PBE+U run on Ni4MnGeO8 in F-43m finished: lattice constant a = 8.350 Å
PET-MAD-S 1.6+D3(BJ) (machine-learned potential) run on CdZn2O3 in I-4m2, +0.75% biaxial strain in the (001) plane (remark: without LO-TO splitting) finished: highest zone-center phonon frequency = 530 cm⁻¹
PBE run on rhombohedral Sb, +1.5% [0001] uniaxial strain finished: lowest optical phonon at the zone centre (negative if imaginary) = 109.1 cm⁻¹
HSE06 run on Pt1 S2 Se2 Sn1 in Imm2, #44 finished: calculated band gap = 1.29 eV
rVV10 run on O3 Pb1 Zr1 in P4mm, #99, ε_biax = +3.6% in the (100) plane, all other strains zero finished: energy relative to the unstrained cell = 28.91 meV/atom, mean in-plane stress, positive in tension = 7.694 GPa
SevenNet-l3i5+D3(BJ) (machine-learned potential) run on Bi8 Te9 in R-3m, #166 finished: volume = 33.7 Å³ per atom [observed: volume = 34.02 Å³/atom (diffraction)]
PBE run on ferroelectric LiNbO3 in R3c, -1% uniaxial strain along [11-20] finished: volume = 10.8 Å³ per atom [observed: unstrained LiNbO3 (R3c): volume = 10.62 Å³/atom (diffraction)]
r²SCAN run on C4 Mg3 Ru1 in Immm, #71 finished: formation energy = 0.10 eV per atom
revPBE run on Pd1 Si6 Sr2 Zn1 in Cm, #8 finished: calculated band gap = 0.00 eV
r²SCAN run on Mn1 Pd9 Pt2 in P-3m1, #164, at the lattice parameters of MnPt2Ni9 (remark: doubtful) finished: density of states within about 0.4 eV of the Fermi level = 0.939 states/eV per atom, spin polarisation near the Fermi level = 0.52 %
PBEsol run on bcc Fe in Im-3m, started as bcc finished: net magnetic moment = 2.11 μB per atom [observed: saturation moment per atom = 2.22 μB (from saturation magnetisation)]
vdW-DF-C09 run on antifluorite Mg2Sn in Fm-3m (remark: without LO-TO splitting) finished: highest zone-center phonon frequency = 250 cm⁻¹ [observed: highest zone-centre phonon = 221 cm⁻¹ (antifluorite, ceramic, 300 K, Raman spectroscopy)]
PBEsol run on Cr1 N2 Zr1 in P-3m1, #164 (remark: not the ground state) finished: net magnetic moment = 0.58 μB per atom
PBEsol run on CuSnO3 in Pca21 finished: calculated band gap = 0.00 eV
PET-OMat-S+D3(BJ) (machine-learned potential) run on Al1 N3 Sc2 in P-3m1, #164 finished: volume = 10.2 Å³ per atom
r2SCAN+D3(BJ) run on Mg2 Sb1 Se2 in P63/mmc, #194, at the lattice parameters of Mg2SbTe2 finished: mean distance to the nearest neighbour = 2.760 Å, mean distance from the Se site to its 3 nearest neighbours = 2.657 Å
GLLB-SC run on spinel CdIn2O4 finished: calculated band gap = 2.61 eV
MACE-MPA-0 (machine-learned potential) run on ThReB4 in Cmmm finished: volume = 11.2 Å³ per atom
PBEsol+U run on ordered ZnS0.5Se0.5 in P-4m2, #115 (remark: without LO-TO splitting) finished: highest zone-center phonon frequency = 287 cm⁻¹
HSE06@PBE run on orthorhombic SiSe2 in Ibam finished: calculated smallest direct gap = 2.862 eV
AM05 run on Sn4CuAu3 in P-3m1 finished: calculated band gap = 0.00 eV
LAK run on rock-salt GaN in Fm-3m finished: volume = 9.6 Å³ per atom [observed: GaN (P63mc): volume = 11.52 Å³/atom (diffraction)]
PBE run on C15 YFe2 in Fd-3m, #227, (111) in-plane biaxial strain of -1.5% finished: volume = 15.8 Å³ per atom
PBEsol run on CuGaO2 in P-6m2 (remark: doubtful) finished: net magnetic moment = 0.08 μB per atom